compound	space group	method	resistivity ρ at 300 K [μΩ-cm]	expt.
rhombohedral HfTaC2	R-3m	r2SCAN	16.5	-
Li4Mg2GaAl	P-4m2	r2SCAN	9.0	-
Y3InS2	P63/mmc	r2SCAN	109.8	-
orthorhombic ScCuAu	Cmcm	r2SCAN	15.4	-
tetragonal Sc2HfTaOs4	P4/mmm	PBEsol	3.9	-
Sc2WB6	R-3m	r2SCAN	11.8	-
ScCo2Si2	I4/mmm	r2SCAN	13.8	-
tetragonal Sc4MgPdAu9	I4	r2SCAN	18.3	-
rhombohedral Zr2B2N	R-3m	r2SCAN	12.6	-
trigonal Mg2Hf2PdCdB6	P3m1	r2SCAN	18.8	-
B2 CaPd	-	PBEsol	7.7	-
CuBe3Al2	P63/mmc	r2SCAN	12.6	-
Ti5Si2C3	R-3m	PBEsol	15.5	-
orthorhombic HoNiC2	Amm2	r2SCAN	73.1	-
hexagonal Ni3InGa2	P6/mmm	r2SCAN	8.9	-
tetragonal Ti3NbC4	I4/mmm	r2SCAN	16.2	-
orthorhombic LaNiSn2	Cmcm	r2SCAN	26.6	-
rhombohedral VB3	R-3m	r2SCAN	35.7	-
Hf6O	P-31c	r2SCAN	66.4	-
tetragonal CaNiCuP2	P4/nmm	r2SCAN	29.5	-
tetragonal Hf2CN	P4/mmm	r2SCAN	12.2	-
tetragonal Mo5GeB2	I4/mcm	r2SCAN	40.4	-
hexagonal Mg2HfB6	P6/mmm	r2SCAN	13.8	-
rock-salt ZrN	Fm-3m	r2SCAN	14.2	resistivity = 14 μΩ cm (298 K)
monoclinic Ti6CN5	C2/m	r2SCAN	19.9	-
ReB2-type OsB2	-	r2SCAN	47.4	OsB2 (orthorhombic, Pmmn): resistivity = 36 μΩ cm (ceramic, 300 K, four-probe ac resistivity)
NbZn2Ga	P4/mmm	PBEsol	6.9	-
monoclinic Hf3C2O	C2/m	r2SCAN	24.4	-
PtSc6N4	I4/mmm	r2SCAN	27.3	-
NiBeSi	Pnma	r2SCAN	16.1	-
tetragonal ScCuAl4	I4/mmm	r2SCAN	8.4	-
rhombohedral ordered MoGe0.75Si0.25	R3	r2SCAN	93.9	-